formula	space group	case	functional	bulk modulus [GPa]	lab value
tetragonal copper(II) metaarsenite	P4_2/mbc	-	r²SCAN+U, Reuss's bound, as under hydrostatic pressure	33	-
cubic zinc monosulfide	-	based on the r2SCAN crystal structure	RPA	79	bulk modulus = 77.1 GPa (sphalerite, 298 K, adiabatic, from single-crystal constants)
rhombohedral dibismuth tritelluride	R-3m	-	DFT-PBE	14	bulk modulus = 28.1 GPa (powder, equation-of-state fit below 3.2 GPa)
zinc-blende copper monochloride	-	-	AM05	57	bulk modulus = 39.3 GPa (sphalerite)
chalcopyrite zinc silicon diphosphide	I-42d	-	PBEsol, Reuss's bound at 300 K, on the crystal relaxed again in that	90	bulk modulus = 97.5 GPa (powder)
cubic BaTiO3	Pm-3m	-	BEEF-vdW	158	bulk modulus = 200 GPa (cubic perovskite)
BeAl2O4	Pnma	-	r²SCAN0	251	bulk modulus = 242 GPa (olivine, single crystal, 300 K, isothermal, K' fixed at 4, natural sample, high-pressure X-ray diffraction)
marcasite-type FeSe2	Pnnm	-	PBEsol, Reuss's bound at 300 K, on the crystal relaxed again in that	133	bulk modulus = 114.1 GPa (marcasite, single crystal, 298 K, third-order Birch-Murnaghan fit, K0' fixed at 4.6, single-crystal X-ray diffraction)
benitoite-type BaTiSi3O9	-	-	DFT-r2SCAN	120	bulk modulus = 117.9 GPa (benitoite, low-pressure hexagonal, single crystal, single-crystal X-ray diffraction compression)
3R-silver gallate	-	-	DFT-PBEsol	156	bulk modulus = 169 GPa (3-layer polytype, powder, synchrotron XRD to 9.7 GPa)
chalcopyrite ZnSnP2	I-42d	-	PBE0	74	bulk modulus = 69.4 GPa (chalcopyrite, 298 K)
monoclinic zinc tungsten oxide	-	-	DFT-PBEsol	157	bulk modulus = 145 GPa (wolframite)